Simulation summary

Crystal; Space group; Theory; Remark; Result; measured
CaBaPBr; R3m, no. 160; HSE06; -; "calculated least direct gap 2.22 eV; calculated band gap with spin-orbit coupling 2.05 eV"; -
monoclinic ZrO2; P21/c; HSE06; -; "calculated least direct gap 5.26 eV; calculated band gap with spin-orbit coupling 5.21 eV"; smallest direct gap = 5.3 eV (monoclinic, electron energy loss spectroscopy), band gap = 5.5 eV
ErDy2Li3S6; C2/m, no. 12; HSE06; 4f levels left out; calculated least direct gap 3.39 eV; -
Rb2UBr5F; Cm; HSE06; -; calculated least direct gap 3.27 eV; -
ordered Rb0.5K0.5NO3; C2/c, no. 15; HSE06; -; "calculated least direct gap 5.15 eV; calculated band gap with spin-orbit coupling 5.15 eV"; -
Os2NBr8; P-1; r2SCAN+rVV10; -; "calculated least direct gap 0.25 eV; calculated band gap with spin-orbit coupling 0.11 eV"; -
MgCrF5; Immm; HSE06; -; calculated least direct gap 5.64 eV; -
Li3Pu2TiS6; C2/m; HSE06; -; calculated least direct gap 1.66 eV; -